Calculated properties

Q: What does DFT-PBEsol give for Pb$_{2}$HgSSe$_{2}$ in P3m1, #156?
A: The cell volume per atom is 33 Å³/atom.

Task: estimate the PET-OMAD-S (machine-learned potential) result for Y4Si2N in I4/mmm (remark: without LO-TO splitting).
Answer: highest Γ-point phonon frequency 501 cm-1

Task: estimate the DFT-PBEsol result for CoCu$_{3}$ in C2/m, #12.
Answer: cell volume per atom 11 Å³/atom

Task: estimate the DFT (LDA) result for WHfZrO$_{6}$ in P312, #149.
Answer: DOS within ~0.2 eV of E$_{F}$ 0.735 states/eV per atom

Task: estimate the HSE12s result for Ti$_{2}$ZnGe$_{3}$ in Amm2, #38 ((100) biaxial strain, ε = -1%).
Answer: calculated band-gap energy 0.0 eV

Task: estimate the DFT-PBEsol result for BaSrCa$_{2}$O$_{2}$S$_{2}$ in P3m1, #156.
Answer: E$_{form}$ -2.4 eV/atom

Q: What does AM05 give for BaAuPb$_{3}$ in I4mm, #107?
A: The elastic constant C$_{33}$ is 59.89 GPa, the elastic constant C$_{44}$ is 9.24 GPa, the Voigt-Reuss-Hill Poisson ratio ν$_{VRH}$ is 0.401, the v$_{L}$ (polycrystal) is 2.407 km s⁻¹, the speed of sound (shear waves, polycrystal) is 0.979 km s⁻¹ and the Debye temperature from elastic constants is 104.3 K.

Q: What does DFT-PBEsol give for YPt$_{2}$Al in P6$_{3}$/mmc, #194?
A: The electron-phonon resistivity at 300 K is 17 μΩ·cm.

Task: estimate the BEEF-vdW result for MgZn2SSe2 in I-4m2.
Answer: Debye temperature from elastic constants 277.7 K

Q: What does PBEsol0 give for ZnO in F-43m?
A: The cell volume per atom is 12 Å³/atom.
Measurements on ZnO (P63mc) find a volume of 11.90 Å³/atom (293 K, diffraction).

Task: estimate the DFT-PBEsol result for Pd$_{3}$Au$_{2}$Sn in P2/m, #10.
Answer: cell volume per atom 16 Å³/atom

Task: estimate the hybrid DFT (HSE06) result for La$_{3}$CSb in Pm$\bar{3}$m, #221.
Answer: calculated band-gap energy 0.0 eV

Q: What does DFT (r2SCAN) give for Hg5SSeTe3 in #160 (+2% uniaxial strain along [0001])?
A: The mean strain normal to the load axis is -0.604 %.

Task: estimate the hybrid DFT (HSE06) result for TiPd$_{2}$ in I4/mmm, #139 (-1% uniaxial deformation along [001]).
Answer: calculated band-gap energy 0.0 eV

Q: What does MS-B86bl give for CaRhN in P4$_{2}$/mmc, #131?
A: The cell volume per atom is 17 Å³/atom.

Task: estimate the hybrid DFT (HSE06) result for Fe$_{2}$C (diiron carbide) in I4/mcm, #140.
Answer: magnetic moment per atom 1.9 μ_B/atom
Experimentally, Fe2C (χ, C2/c) has a saturation moment per atom of 1.17 μB.

Task: estimate the PET-MAD-S 1.6 (machine-learned potential) result for ordered SnS$_{0.5}$Se$_{0.5}$ in I4$_{1}$/amd, #141 (remark: without LO-TO splitting).
Answer: highest Γ-point phonon frequency 164 cm-1

Q: What does CAM-B3LYP give for Rb$_{4}$I$_{3}$BrF$_{4}$ in Amm2, #38 (+1% uniaxial deformation along [001])?
A: The calculated band-gap energy is 5.5 eV.

Q: What does GFN1-xTB (tight binding) give for Ga$_{3}$Al$_{2}$BAs$_{6}$ in P3m1, #156 ((0001) biaxial strain, ε = +1.6%)?
A: The lowest zone-centre optic mode frequency (negative when imaginary) is 33.16 cm-1.

Q: What does PET-MAD-S 1.6 (machine-learned potential) give for Na$_{2}$PtSe$_{2}$ in Cmc2$_{1}$, #36 (-1.2% uniaxial deformation along [010])?
A: The cell volume per atom is 22 Å³/atom.

Task: estimate the DFT-PBEsol result for Ca$_{3}$MgPBiI$_{2}$ in Pm, #6.
Answer: electron effective mass m* 0.41 m₀

Task: estimate the DFT-PBEsol result for K$_{6}$Au$_{4}$BrCl in I4/mmm, #139.
Answer: calculated band-gap energy 0.2 eV

Q: What does DFT (r2SCAN) give for ScMnFeCo$_{3}$ in R3m, #160?
A: The E$_{form}$ is -0.3 eV/atom.

Task: estimate the DFT-PBEsol result for Rb$_{3}$LaF$_{6}$ in C2/m, #12.
Answer: cell volume per atom 22 Å³/atom